r²SCAN predicts that NaLiCuPS4 in I-4, no. 82 (+1.6% biaxial strain in the (001) plane, other dimensions held) (remark: without LO-TO splitting) has a top zone-centre optical mode of 511 1/cm.

r²SCAN predicts that KRhSe2 in R3m (+3% biaxial strain in the (0001) plane) (remark: without LO-TO splitting) has a top zone-centre optical mode of 227 1/cm.

r²SCAN gives SrAg2PbGe in Imm2, no. 44 (remark: without LO-TO splitting) a top zone-centre optical mode of 200 1/cm.

optB88-vdW predicts that Hf3SeS5 in R3, no. 146 (remark: without LO-TO splitting) has a top zone-centre optical mode of 322 1/cm.

PBEsol gives Ag2HgGeTe4 in I-4, no. 82 (+1.5% biaxial strain in the (001) plane, other dimensions held) (remark: without LO-TO splitting) a top zone-centre optical mode of 197 1/cm.

LDA predicts that KICl2 in R-3m (remark: without LO-TO splitting) has a top zone-centre optical mode of 269 1/cm.

PBEsol gives Ta3Mo3Pt2 in R32, no. 155 (remark: without LO-TO splitting) a top zone-centre optical mode of 271 1/cm.

HSE06 gives MgZn2Te3 in Cmc2_1, no. 36 (remark: without LO-TO splitting) a top zone-centre optical mode of 249 1/cm.

PBEsol predicts that Ba2Sr2Ag in P4/mmm (remark: without LO-TO splitting) has a top zone-centre optical mode of 136 1/cm.

r²SCAN predicts that MgSnSbBi in R3m, no. 160 (remark: without LO-TO splitting) has a top zone-centre optical mode of 268 1/cm.

PET-OMat-S (machine-learned potential) predicts that TiFe2Si in Fm-3m (remark: without LO-TO splitting) has a top zone-centre optical mode of 335 1/cm.

MACE-MPA-0 (machine-learned potential) gives B20 cobalt monosilicide in P2_13, no. 198 (remark: without LO-TO splitting) a top zone-centre optical mode of 413 1/cm. Experimentally, it has a highest zone-centre phonon of 423.4 cm⁻¹ (B20 cubic, single crystal, 40 K, inelastic neutron scattering).

SevenNet-l3i5 (machine-learned potential) predicts that VNi in P2_1/m, no. 11 (+1.6% uniaxial strain along [010], other dimensions held) (remark: without LO-TO splitting) has a top zone-centre optical mode of 263 1/cm.

PBEsol predicts that KNaCdS2 in P2/c, no. 13 (remark: without LO-TO splitting) has a top zone-centre optical mode of 325 1/cm.

PBEsol predicts that ordered Ga0.5Al0.5N in R3m, no. 160 (remark: without LO-TO splitting) has a top zone-centre optical mode of 777 1/cm.

r2SCAN+D3(BJ)-ATM predicts that Rb2OsO2F4 in C2/m, no. 12 (remark: without LO-TO splitting) has a top zone-centre optical mode of 957 1/cm.

r²SCAN predicts that AlB6N4P3 in R3m, no. 160 (-1.5% biaxial strain in the (0001) plane) (remark: without LO-TO splitting) has a top zone-centre optical mode of 1145 1/cm.

HSE06 predicts that Ti3N in P6322 (remark: without LO-TO splitting) has a top zone-centre optical mode of 597 1/cm.

SevenNet-0 (machine-learned potential) gives Ca2MgAsSb in Cmc2_1, no. 36 (remark: without LO-TO splitting) a top zone-centre optical mode of 254 1/cm.

PBEsol predicts that MgGe2O5 in Cmcm, no. 63 (remark: without LO-TO splitting) has a top zone-centre optical mode of 838 1/cm.

SevenNet-l3i5 (machine-learned potential) predicts that ScLuO3 in P-6m2, no. 187 (remark: without LO-TO splitting) has a top zone-centre optical mode of 720 1/cm.

r²SCAN gives Ni6Ga4AlTl in I4/mmm (remark: without LO-TO splitting) a top zone-centre optical mode of 249 1/cm.

PBEsol predicts that Zr4AuCu in Cmmm, no. 65 (remark: without LO-TO splitting) has a top zone-centre optical mode of 212 1/cm.

CAM-B3LYP gives half-Heusler VCoGe (remark: without LO-TO splitting) a top zone-centre optical mode of 317 1/cm.

r2SCAN+D3(BJ) gives NbOCl2Br in C2/m (at 4 GPa) (remark: without LO-TO splitting) a top zone-centre optical mode of 423 1/cm.

r²SCAN predicts that Si2Ge3C in Imm2, no. 44 (at 10 GPa) (remark: without LO-TO splitting) has a top zone-centre optical mode of 711 1/cm.

PBEsol gives Nb2VMo in F-43m, no. 216 (remark: without LO-TO splitting) a top zone-centre optical mode of 259 1/cm.

r²SCAN predicts that SnGe2SiO8 in Immm, no. 71 (remark: without LO-TO splitting) has a top zone-centre optical mode of 887 1/cm.

HSE06+D3 predicts that AlAsSiSe in P3m1, no. 156 (remark: without LO-TO splitting) has a top zone-centre optical mode of 507 1/cm.

HSE06 gives BaAu2PbTe4 in I222, no. 23 (on the lattice of BaAu2GeTe4) (remark: without LO-TO splitting) a top zone-centre optical mode of 187 1/cm.

r²SCAN predicts that AgIn2SnBi in P3m1 (remark: without LO-TO splitting) has a top zone-centre optical mode of 131 1/cm.

PET-OMat-S (machine-learned potential) gives Li6YLuAs4 in C2/m, no. 12 (+2% biaxial strain in the (100) plane) (remark: without LO-TO splitting) a top zone-centre optical mode of 428 1/cm.